Computed values

compound & space group & case & theory & remark & result & expt. \\
\hline
InGaPSb & R3m, no. 160 & -1.6% uniaxial strain along [0001] & PET-MAD-S 1.6 (machine-learned potential) & - & lowest optical phonon at the zone centre (negative if imaginary) 49.37 cm⁻¹ & - \\
ordered ZnS$_{0.8}$Te$_{0.2}$ & R3m, no. 160 & - & PET-MAD-S 1.6 (machine-learned potential) & - & lowest optical phonon at the zone centre (negative if imaginary) 40.13 cm⁻¹ & - \\
LuScO3 & I4/mcm & - & HSE06 & - & calculated smallest direct gap 4.307 eV & - \\
CuW & Pm$\bar{3}$m, no. 221 & - & rev-vdW-DF2 & - & density of states within about 0.2 eV of the Fermi level 1.105 states/eV per atom; mean Fermi velocity 4.046 10⁵ m/s & - \\
A15 IrCr$_3$ & - & +0.8% uniaxial strain along [110] & PET-OMAD-S (machine-learned potential) & - & energy relative to the unstrained cell 0.527 meV/atom; uniaxial stress, positive in tension 1.759 GPa & - \\
ZrTa3Nb4N8 & P3m1 & at 3 GPa & MS2 & - & calculated band gap 0.00 eV & - \\
Ga$_5$N$_2$P$_3$ & Imm2, no. 44 & - & MACE-MPA-0 (machine-learned potential) & - & formation energy -0.30 eV per atom & - \\
ordered Ta$_{0.5}$Nb$_{0.5}$S$_4$ & P422, no. 89 & - & PBEsol & - & density of states within about 0.2 eV of the Fermi level 0.250 states/eV per atom & - \\
CrBr$_2$ & P$\bar{3}$m1, no. 164 & - & rev-vdW-DF2 & - & density 4.661 g/cm³; mean distance to the nearest neighbour 2.645 Å; lattice constant a 3.787 Å; lattice constant c 6.076 Å; mean distance from the Cr site to its 6 nearest neighbours 2.645 Å & CrBr2 (C2/m): density 4.356 g/cm³ \\
PdFe & Pm-3m & - & r2SCAN+rVV10 & not the ground state & calculated band gap 0.00 eV & - \\
Au9In2Sn & P-3m1 & - & LDA (VWN) & - & density of states within about 0.4 eV of the Fermi level 0.338 states/eV per atom & - \\
tetragonal perovskite ZrSrO$_3$ & - & +1.6% uniaxial strain along [001] & PBE & - & volume 14.3 Å³ per atom & unstrained ZrSrO3 (Pnma): volume 13.79 Å³/atom (diffraction) \\
K$_2$Be$_2$AsBi & P$\bar{6}$m2, no. 187 & - & PBEsol & without LO-TO splitting & highest zone-center phonon frequency 559 cm⁻¹ & - \\
NiAg & P4/mmm & - & LDA & - & calculated band gap 0.00 eV & - \\
PbSi$_3$C$_4$ & Cm, no. 8 & - & r2SCAN & - & mean electron effective mass 0.46 electron masses & - \\
PtZr$_3$S$_8$ & R$\bar{3}$m, no. 166 & -3% biaxial strain in the (11-20) plane, other dimensions held & PBE & doubtful: the gap is so narrow that the bands may be inverted & mean electron effective mass 0.43 electron masses & - \\
AlBN$_2$ & P$\bar{4}$m2, no. 115 & +1% biaxial strain in the (100) plane & PBE & - & energy relative to the unstrained cell 3.125 meV/atom; mean in-plane stress, positive in tension 6.258 GPa & - \\
PbSi3CGe3 & Pmm2 & - & PBE & - & density of states within about 0.2 eV of the Fermi level 0.201 states/eV per atom & - \\
MgPtO$_2$ & R$\bar{3}$m, no. 166 & - & SevenNet-l3i5 (machine-learned potential) & - & lowest optical phonon at the zone centre (negative if imaginary) 114.7 cm⁻¹ & - \\
CuRh & Pm$\bar{3}$m, no. 221 & - & PET-OMat-S (machine-learned potential) & without LO-TO splitting & highest zone-center phonon frequency 232 cm⁻¹ & - \\
ordered Mo$_{0.5}$W$_{0.5}$Se$_2$ & P$\bar{3}$m1, no. 164 & - & PBE+D3(BJ) & - & volume 19.8 Å³ per atom & - \\
Ir$_3$CoHf$_4$Sb$_4$ & P$\bar{4}$3m, no. 215 & - & MACE-MPA-0 (machine-learned potential) & without LO-TO splitting & highest zone-center phonon frequency 224 cm⁻¹ & - \\
Ni$_2$Ir$_2$GeSi & P$\bar{6}$m2, no. 187 & - & PBEsol & - & density of states within about 0.2 eV of the Fermi level 0.513 states/eV per atom & - \\
CuSbS$_2$ & R$\bar{3}$m, no. 166 & - & PBEsol+SOC & - & volume 18.1 Å³ per atom & CuSbS2 (Pnma): volume 20.70 Å³/atom (diffraction) \\
HfAl$_2$CaO$_6$ & P4/mmm, no. 123 & at 6 GPa & PET-OMAD-S (machine-learned potential) & - & volume 9.4 Å³ per atom & - \\
Sn$_6$LaCa & P4/mmm, no. 123 & - & PBE & - & calculated band gap 0.00 eV & - \\
MoSSe & - & sheet, -1.5% biaxial strain in its plane & GFN1-xTB (tight binding) & - & lowest optical phonon at the zone centre (negative if imaginary) 105.3 cm⁻¹ & - \\
ordered In$_{0.75}$Ga$_{0.25}$N & P$\bar{4}$3m, no. 215 & - & PET-OMAD-S (machine-learned potential) & - & shear modulus (Hill average) 60.15 GPa; Young's modulus (Hill average) 157.9 GPa; elastic constant C11 188.2 GPa; elastic constant C12 117.0 GPa; elastic constant C44 85.50 GPa; Poisson's ratio (Hill average) 0.313 & - \\
SiO$_2$ & C2/c, no. 15 & -4.5% uniaxial strain along [010] & PBEsol & without LO-TO splitting & highest zone-center phonon frequency 1234 cm⁻¹ & unstrained SiO2 (rutile (stishovite), P42/mnm): highest zone-centre phonon 967 cm⁻¹ (Raman scattering) \\
Na2CO3 & C2/m & +3% biaxial strain in the (010) plane, other dimensions held & PBE & without LO-TO splitting & highest zone-center phonon frequency 1388 cm⁻¹ & Na2CO3 (C2/m): highest zone-centre phonon 1425 cm⁻¹ (film, 80 K, infrared absorption) \\
Al$_2$Ga$_4$InYN$_8$ & Pm, no. 6 & -1.2% uniaxial strain along [100] & LDA & - & hole mass (harmonic mean over directions) 0.885 m_e & - \\
MoZrLi$_2$O$_4$ & P$\bar{6}$m2, no. 187 & +3% biaxial strain in the (0001) plane & PBEsol & - & density of states within about 0.2 eV of the Fermi level 0.660 states/eV per atom; energy relative to the unstrained cell 16.34 meV/atom & - \\